B3LYP-D3(BJ) saddle energies with OrbMol vibrations in transition-state theory predicts that chlorodimethylborane at 100 °C has a log10 selectivity towards oxide of -5.09.
r2SCAN gives NaYF4 (P4/nbm) an energy gain upon hole self-trapping of 1.96 eV and a hole polaron level depth (ε_pol − E_VBM) of 5.25 eV.
r2SCAN predicts that the (001) facet of CsP2Pt2 (C2/m) (another cut) has an E_surf of 0.52 J m-2.
r2SCAN+rVV10 gives Na2S3Sn2 (C2/c) a cell volume per atom of 25.4 Å^3/atom.
r2SCAN+rVV10 gives As2CaO6 (P-31m) a net magnetization of 0.00 μB/atom.
VASP (PBEsol) gives AlP with 47% InP, doped with 10^19.3 cm⁻³ Mg, grown at 720 °C with anion share 0.9 and 10^−1 bar of hydrogen, annealed at 550 °C a log10 of the free hole concentration p in cm⁻³ of 19.10, a log₁₀ solid solubility (cm⁻³) of 17.62 and a solute supersaturation Δμ of 0.452 eV.
r2SCAN predicts that BaCu2S2 (I4/mmm) has a cell volume per atom of 19.1 Å^3/atom. Experiment gives BaCu2S2 (Pnma) a volume of 19.67 Å³/atom (diffraction).
r2SCAN gives a H interstitial defect (H_i) in CaPd6Y (Pmma) an E_b of one added H atom of 0.55 eV, an excess volume of the cell with one added H atom over the pristine cell of 2.7 Å^3 and a net cell magnetic moment change ΔM for one added H atom of 0.00 μB.
HSE06 predicts that CsCuZnS2 (I-4m2) has a calculated band gap of 2.69 eV.
r2SCAN+rVV10 (on a learned potential's structures, which DFT didn't relax again where its forces were small, with any size correction from that potential's own relaxations) gives Ag3Cl6Y (R-3) (ion: Ag, by: vacancy, directions: 1) an Ag vacancy migration barrier of 0.23 eV.
GW (G0W0 from r2SCAN) gives α-quartz SiO2 (P3221) (start: r²SCAN) a calculated band gap of 9.75 eV. In experiments on it, the band gap is 8.9 eV (α-quartz).
r2SCAN gives Ir2Si2Zr (Pbcm) a cell volume per atom of 15.1 Å^3/atom.
r2SCAN predicts that MgGa (I41/a) has a calculated band gap of 0.00 eV.
PET-MAD gives the (110) surface of ReAlSi (I4mm) a MLIP energy of adjacent coadsorbed H2 fragments (MLIP-relaxed structures) of -1.61 eV.
r2SCAN gives B2NaO6Sb (R-3) a cell volume per atom of 10.7 Å^3/atom.
VASP (PBEsol) gives diamond (C), doped with 10^18.4 cm⁻³ B, grown at 1700 °C a log10 of the free hole concentration p in cm⁻³ of 17.09 and a solute supersaturation Δμ of -1.54 eV.
PBE predicts that the (211) facet of RuY (Pm-3m) has an electron work function of 3.36 eV.
HSE (32% exact exchange) with Kumagai-Oba charge correction predicts that the Se impurity in Al48N48 strained by +1.25% has a depth of the transition level between the +1 and −1 charge states of 0.333 eV and a vertical ionization energy of the defect of 1.25 eV.
r2SCAN+rVV10 gives the (001) surface of Rb2Ti2As2H (I4/mmm) an electron work function of 2.17 eV.
VASP (PBE+U) gives Be in 25 nm of Ga24In12N36 an energy level above the valence-band maximum (VBM) of 0.6493 eV, a log₁₀ of the Shockley-Read-Hall (SRH) carrier lifetime of -6.53 s and a log10 of the IQE at an injection current density of 10 A/cm² of 1.84 %.
r2SCAN Berry phase and orbital centroids gives h-BN with C substitutions at B sites (0,-1), (1,-1), (1,1) and N sites (0,-2), (0,0), (1,0) under an applied strain of (−1%, −1%) a permanent dipole difference of the optical transition of 13.6 D.
optB86b-vdW predicts that Br2CSc2 (P-3m1) has a D_calc of 4.39 g/cc and a decomposition energy (negative if stable) of -39 meV atom⁻¹.
r2SCAN gives PRu4Si (Pmn21) a D_calc of 9.68 g/cc, a decomposition energy (negative if stable) of 20 meV atom⁻¹, a cohesive energy per atom of 5.97 eV atom⁻¹ and a density of states at the Fermi level of 0.81 per eV per atom.
r2SCAN gives B2Gd3N3Ni2 (I4/mmm) a D_calc of 8.73 g/cc, a decomposition energy (negative if stable) of -3 meV atom⁻¹, a cohesive energy per atom of 6.09 eV atom⁻¹ and a density of states at the Fermi level of 0.28 per eV per atom.
PBEsol gives As3CsNaRu3 (P4mm) a net magnetization of 0.00 μB/atom.
r2SCAN gives Au5CdNb (Cm) a net magnetization of 0.00 μB/atom.
r2SCAN+rVV10 predicts that ClCuTe2 (P21/c) has a formation energy per atom of -0.37 eV atom⁻¹.
r2SCAN predicts that BiGa3HfZr (Cmcm) has a formation energy per atom of -0.48 eV atom⁻¹.
r2SCAN+rVV10 gives ClHY (R-3m) a net magnetization of 0.00 μB/atom.
r2SCAN gives Na4O4Si (P-421c) a cell volume per atom of 12.2 Å^3/atom. Experiment gives Na4O4Si (P-1) a volume of 12.71 Å³/atom (diffraction).
r2SCAN+rVV10 gives As2Cl9Cs3 (R3m) a formation energy per atom of -1.60 eV atom⁻¹.
r2SCAN predicts that Ni2TlY5 (I4/mcm) has a D_calc of 6.41 g/cc, a decomposition energy (negative if stable) of 28 meV atom⁻¹ and a cohesive energy per atom of 4.34 eV atom⁻¹.